Task: estimate the AM05 result for Al7Ru (P4/mmm, tetragonal).
Answer: atomic volume 15.1 Å^3/atom

Q: What does r²SCAN-L give for C2NO3Y6 (C2/m, monoclinic) (at 6 GPa)?
A: The atomic volume is 14.3 Å^3/atom.

Q: What does GGA-PBEsol give for pyrite-type CoPS?
A: The atomic volume is 12.7 Å^3/atom.

Task: estimate the PET-OMat-S (machine-learned potential) result for AsCu3Te4 (I-42m, tetragonal) (-2% strain applied along the [100] axis).
Answer: atomic volume 27.1 Å^3/atom

Task: estimate the optPBE-vdW result for BaGe6Ir2Sr (Amm2, orthorhombic).
Answer: atomic volume 21.5 Å^3/atom

Q: What does HISS give for PPdY (P63/mmc, hexagonal) (+2% (0001) biaxial strain)?
A: The atomic volume is 19.0 Å^3/atom.

Q: What does SevenNet-0+D3(BJ) (machine-learned potential) give for GeS2 (I-42d, tetragonal) (remark: doubtful: it relaxed to a cell whose proportions differ from the given one's by over 8%)?
A: The atomic volume is 22.3 Å^3/atom.
When it is measured, the volume is 22.88 Å³/atom (diffraction).

Task: estimate the HSE result for Ag2Cl6S (C2/m, monoclinic).
Answer: atomic volume 24.6 Å^3/atom

Task: estimate the r²SCAN result for Ti3AlC (Pm-3m).
Answer: atomic volume 14.5 Å^3/atom

Q: What does HSEsol give for Al3Ga2P3Se3 (Pmm2, orthorhombic)?
A: The atomic volume is 22.0 Å^3/atom.

Q: What does HSE give for In2N4ScY (Cmmm, orthorhombic)?
A: The atomic volume is 12.7 Å^3/atom.

Q: What does r²SCAN give for LiPd2Sn (Fm-3m, cubic)?
A: The atomic volume is 15.6 Å^3/atom.
In experiments on LiPd2Sn (Fm-3m), the volume is 15.36 Å³/atom (diffraction).

Task: estimate the mBEEF result for CuPd2V (P4/mmm, tetragonal).
Answer: atomic volume 13.4 Å^3/atom

Task: estimate the r²SCAN result for Cu2STe (P-4m2, tetragonal) (+2.4% (100) biaxial strain).
Answer: atomic volume 21.0 Å^3/atom

Task: estimate the r²SCAN result for Rh3Zn (P4/mmm, tetragonal).
Answer: atomic volume 13.6 Å^3/atom

Task: estimate the HSE result for fluorite-type NiSi2 (-1.5% (110) biaxial strain).
Answer: atomic volume 12.8 Å^3/atom
Measurements on unstrained NiSi2 (Fm-3m) find a volume of 13.17 Å³/atom (diffraction).

Task: estimate the HSE result for Co2SnZn (I4/mmm, tetragonal) (remark: doubtful).
Answer: atomic volume 15.1 Å^3/atom

Task: estimate the r²SCAN+SOC result for BaCa (P63/mmc, hexagonal).
Answer: atomic volume 52.7 Å^3/atom

Q: What does HSE06+D3(BJ) give for Hf2SnSSe5 (P3m1) (+2.4% uniaxial strain along [11-20])?
A: The atomic volume is 24.0 Å^3/atom.

Task: estimate the SevenNet-0 (machine-learned potential) result for AlGa2N3 (I-4m2, tetragonal) (-1.5% (110) biaxial strain).
Answer: atomic volume 11.2 Å^3/atom

Q: What does r²SCAN give for Ge5Si3W4 (Imm2, orthorhombic)?
A: The atomic volume is 14.4 Å^3/atom.

Q: What does r²SCAN give for AlAsIn3Sb3 (Cm, monoclinic) (-0.5% strain applied along the [100] axis)?
A: The atomic volume is 31.8 Å^3/atom.

Q: What does HSE give for In6PSb5 (C222) (at 1 GPa)?
A: The atomic volume is 32.7 Å^3/atom.

Q: What does r²SCAN+rVV10 give for Sn3GeSe4 (Pm) (-1.5% uniaxial strain along [010])?
A: The atomic volume is 26.3 Å^3/atom.